| compound | space group | method | volume per atom [Å3/atom] | expt. |
|---|---|---|---|---|
| ZnCdSeS | Pm | PET-OMat-S (machine-learned potential) | 24.8 | - |
| CuAu-ordered Ga₂PAs | - | GFN1-xTB (tight binding) | 23.2 | - |
| HfTiS₂Se₂ | Pm | PBE+D3(BJ) | 21.1 | - |
| Zr3Ga2 | P4/mbm | PET-OMAD-S (machine-learned potential) | 19.4 | volume = 19.94 Å³/atom (diffraction) |
| PbHfS3 | Pnma | LDA | 22.1 | volume = 23.40 Å³/atom (diffraction) |
| La2B4O8BrCl | P1 | PBEsol | 13.6 | - |
| K₅Sr₂As₃ | I4/mmm | PET-OMat-S+D3(BJ) (machine-learned potential) | 34.8 | - |
| Sr₂TiTaO₆ | P4/mmm | MACE-MPA-0 (machine-learned potential) | 12.9 | - |